Simulation summary

Within r2SCAN, Mn4Pd3Co2 (space group #12) is found to have a density of electronic states g(E) within roughly 0.4 eV on either side of the Fermi level of 0.656 states/eV per atom, a spin polarization near the Fermi level of -32.63 % and a maximum site-projected spin moment of 3.739 μB.
A Co substitutional on Mg in magnesium dicarbide (MgC2) (space group #136) (1 in 16) was studied in mBEEF (remark: doubtful: it includes the strain energy of another functional's geometry), where its energy of substitution equals 2.1 eV.
A Mg substitutional on Ta in tantalum(IV) sulfide (TaS2) (space group #166) (1 in 8) was studied in rVV10, where its energy of substitution equals 0.1 eV.
Within HSE03, BeMgSi2As2P2 (space group #5) is found to have a formation energy referenced to the I-4 phases of MgBeSi2As4 and MgBeSi2P4 of 6.342 meV/atom.
A neutral vacant Ga site in AlGa4Co (space group #140) (24-atom cell, from the pure elements) was studied in LDA (remark: doubtful: it includes the strain energy of another functional's geometry), where its formation energy E_f equals 0.9 eV.
TiIr2In (space group P4/mmm) was studied in r2SCAN+rVV10, where its E_f equals -0.6 eV per atom.
NiPdGe (space group #11) was studied in PBEsol, where its density of electronic states g(E) within roughly 0.4 eV on either side of the Fermi level equals 0.233 states/eV per atom.
Within HSE06, a Li substitutional on Mg (site 1 of 3) in Ga3Zr2Mg3 (space group #47) (1 in 12) is found to have an energy of substitution of 0.0 eV.
Within r2SCAN, a neutral vacant P site in Ir2LaGeP (space group #129) (30-atom cell) is found to have a density of electronic states g(E) within roughly 0.4 eV on either side of the Fermi level of 0.476 states/eV per atom.
Within r2SCAN, Mg6Rh2Pd (space group P-3m1) is found to have a calculated E_gap of 0.0 eV.
an Ag3Y2Ba(110) slab (space group #123) (10.5 Å film) was studied in HSE06 (remark: doubtful: it includes the strain energy of another functional's geometry), where its surface energy σ equals 0.7 J m-2.
A two-dimensional (2D) nanosheet of TcAg2I6 (space group #148) (2 layers) was studied in vdW-DF3-opt1 (remark: doubtful: the average over energy may be far from the value at the Fermi level itself, and can even change the other way), where its density of electronic states g(E) within roughly 0.2 eV on either side of the Fermi level equals 1.016 states/eV per atom.
Within v2-sregTM, EuSeO3Cl (space group Pnma) is found to have a density of electronic states g(E) within roughly 0.4 eV on either side of the Fermi level of 0.642 states/eV per atom, a spin polarization near the Fermi level of 97.18 % and a maximum site-projected spin moment of 5.946 μB.
Within r2SCAN+rVV10, P substituting for Se (site 3 of 3) in ZrMoSe3Te (space group P3m1) (1 in 12) is found to have a density of electronic states g(E) within roughly 0.4 eV on either side of the Fermi level of 0.328 states/eV per atom.
HfV2Ta6C6 (space group Immm) was studied in r2SCAN, where its volume equals 13 Å^3/atom.
A slab model of the (11-20) surface of Cu2MgSe2 (about 8 Å thick (on the ordered crystal's own axes), with S for the outermost Se) was studied in HSE06, where its IP equals 5.4 eV.
VMoO5 (space group P4/n) was studied in PBEsol, where its density of electronic states g(E) within roughly 0.4 eV on either side of the Fermi level equals 0.291 states/eV per atom, its spin polarization near the Fermi level equals 11.04 % and its maximum site-projected spin moment equals 0.179 μB. In experiments on VMoO5 (P4/n), the ordered moment is 0.41 μB (for V, 2 K, neutron powder diffraction).
Within PBEsol, a Cd substitutional on Cr in C15 Cr2Ta (1 in 16) is found to have a density of electronic states g(E) within roughly 0.4 eV on either side of the Fermi level of 0.915 states/eV per atom.
Within r2SCAN, SrBa2Sb2 (space group #164) is found to have a conduction-band effective mass of 0.40 m0.
Within r2SCAN+SOC, an AlPdMg2(0001) slab (space group #194) (8.6 Å film) is found to have a density of electronic states g(E) within roughly 0.2 eV on either side of the Fermi level of 0.294 states/eV per atom.
GaAgP2S6 (space group #5) was studied in r2SCAN+D3(BJ), where its directionally averaged hole effective mass (harmonic mean) equals 0.850 m0.
Cu3AuSr2As4 (space group #115) was studied in r2SCAN+SOC, where its density of electronic states g(E) within roughly 0.4 eV on either side of the Fermi level equals 0.335 states/eV per atom.
Within PBEsol, a slab model of the (001) surface of TiScSi (about 7 Å thick (on the ordered crystal's own axes), with Y for the outermost Sc) is found to have a mean nearest-neighbour (NN) spacing of 2.707 Å, a thickness t measured between outermost atomic centres of 5.316 Å and a nearest-neighbor distance between a substituted site and the rest of the film of 2.841 Å.
Y4Mg5Sr (space group #123) was studied in HSE06, where its density of electronic states g(E) within roughly 0.4 eV on either side of the Fermi level equals 0.794 states/eV per atom.